Simulation summary

At the PBEsol level, InGa2AlO6 (R3, No. 146) (-1.5% uniaxial strain along [0001]) shows a calculated smallest valence-to-conduction band gap at the same k-point of 2.818 eV.

According to PBEsol, an atomically thin sheet of CdBr2 has a calculated smallest valence-to-conduction band gap at the same k-point of 3.303 eV.

At the PBEsol level, MgCd2Se3 (P3m1, No. 156) (P3m1 order with 17% unlike pairs) shows a calculated smallest valence-to-conduction band gap at the same k-point of 0.725 eV.

At the WC level, Mg3ZnSe4 (P3m1, No. 156) (on the lattice of Cd3ZnSe4) shows a calculated smallest valence-to-conduction band gap at the same k-point of 1.805 eV.

According to GW (G0W0 from PBEsol), ScGaAlN3 (Imm2, No. 44) (+2% biaxial strain in the (001) plane) has a calculated smallest valence-to-conduction band gap at the same k-point of 3.064 eV.

At the GW (G0W0 from PBE) level, AlIn2GaN4 (Cm) shows a calculated smallest valence-to-conduction band gap at the same k-point of 1.353 eV.

According to LDA, AuGaCl4 (Cmmm, No. 65) (remark: doubtful: the gap is so narrow that the bands may be crossed or inverted) has a calculated smallest valence-to-conduction band gap at the same k-point of 0.112 eV.

At the LDA level, CaHgGeSe3 (P-6, No. 174) shows a calculated smallest valence-to-conduction band gap at the same k-point of 1.352 eV.

According to HSE06@PBE, K2PbSnO3 (C2, No. 5) (+2% biaxial strain in the (001) plane) (remark: doubtful: the step to a band edge, which was taken from another method's bands, may not hold here) has a calculated smallest valence-to-conduction band gap at the same k-point of 1.940 eV.

At the GW (G0W0 from PBE) level, ScAsSe2Te (R3m, No. 160) (on the lattice of ScSbSe2Te) (remark: doubtful: the step to a band edge, which was taken from another method's bands, may not hold here) shows a calculated smallest valence-to-conduction band gap at the same k-point of 0.522 eV.

At the HSE06@PBE level, Ga3PAs2 (P3m1, No. 156) (-2% uniaxial strain along [1-100]) shows a calculated smallest valence-to-conduction band gap at the same k-point of 1.444 eV.

At the PBEsol+U level, Li8TiO6 (P6_3cm, No. 185) (on the lattice of Li8SiO6) shows a calculated smallest valence-to-conduction band gap at the same k-point of 4.360 eV.

According to GFN1-xTB (tight binding), SnSi4Ge5 (I-4m2) has a calculated smallest valence-to-conduction band gap at the same k-point of 0.265 eV.

At the PBE+D3(BJ) level, MgS (P6_3mc, No. 186) shows a calculated smallest valence-to-conduction band gap at the same k-point of 3.564 eV.

According to HSE06@PBE, SnGeO4 (Cmmm) has a calculated smallest valence-to-conduction band gap at the same k-point of 2.761 eV.

According to GW (G0W0 from PBE), rutile TiO2 (P4_2/mnm, No. 136) (+3% biaxial strain in the (110) plane, other dimensions held) has a calculated smallest valence-to-conduction band gap at the same k-point of 3.158 eV. In the lab, unstrained TiO2 (rutile, P42/mnm) shows a smallest direct gap of 3.2 eV.

At the GW (G0W0 from PBEsol) level, alpha-NaAlO2 (-1.2% biaxial strain in the (0001) plane) shows a calculated smallest valence-to-conduction band gap at the same k-point of 7.529 eV.

According to PBE, Pb2ZrTiO6 (P4mm, No. 99) has a calculated smallest valence-to-conduction band gap at the same k-point of 2.106 eV.

According to SCC-DFTB (tight binding), open-framework Si (Si24) (-3.6% uniaxial strain along [010], other dimensions held) has a calculated smallest valence-to-conduction band gap at the same k-point of 1.986 eV. In experiments on unstrained Si (Cmcm), the smallest direct gap is 1.51 eV (single crystal, optical absorption).

At the HSE06 level, BaCaSn2O6 (P4/mmm, No. 123) shows a calculated smallest valence-to-conduction band gap at the same k-point of 2.626 eV.

According to HSE06, rock salt LiCl (Fm-3m, No. 225) (at 12 GPa) has a calculated smallest valence-to-conduction band gap at the same k-point of 9.115 eV. Experimentally, LiCl (NaCl structure, Fm-3m) at ambient pressure has a band gap of 9.4 eV.

At the GW (G0W0 from PBE) level, InF3 (P-3m1, No. 164) shows a calculated smallest valence-to-conduction band gap at the same k-point of 6.725 eV. Measurements on InF3 (R-3c) find a band gap of 8.2 eV.

According to PBE+D3(BJ), WSeTe (P6_3mc, No. 186) has a calculated smallest valence-to-conduction band gap at the same k-point of 1.381 eV.

According to PBE+D3(BJ), SnPtS4 (C2/m, No. 12) (at 1 GPa) has a calculated smallest valence-to-conduction band gap at the same k-point of 1.197 eV.

According to HSE06, Hg3S2Te (C2, No. 5) (+2.4% biaxial strain in the (100) plane) has a calculated smallest valence-to-conduction band gap at the same k-point of 1.232 eV.

According to HSE06@PBE, K3TaO8 (I-42m, No. 121) (+0.75% biaxial strain in the (001) plane) has a calculated smallest valence-to-conduction band gap at the same k-point of 5.778 eV.

According to PBE0, YLuO3 (R3c, No. 161) has a calculated smallest valence-to-conduction band gap at the same k-point of 6.795 eV.

At the r2SCAN level, HgZnS2 (P3m1, No. 156) shows a calculated smallest valence-to-conduction band gap at the same k-point of 0.875 eV.

According to HSE06@PBE, CsNaBeF4 (P6_3, No. 173) has a calculated smallest valence-to-conduction band gap at the same k-point of 8.636 eV.

According to B3LYP, Zr2TiSiO8 (I-4m2) (-1% biaxial strain in the (001) plane) has a calculated smallest valence-to-conduction band gap at the same k-point of 5.446 eV.

At the HSE06@PBE level, Pb2HfSnO6 (Pmm2, No. 25) shows a calculated smallest valence-to-conduction band gap at the same k-point of 3.934 eV.

At the GW (G0W0 from PBE) level, HfSSe (P3m1, No. 156) shows a calculated smallest valence-to-conduction band gap at the same k-point of 2.473 eV.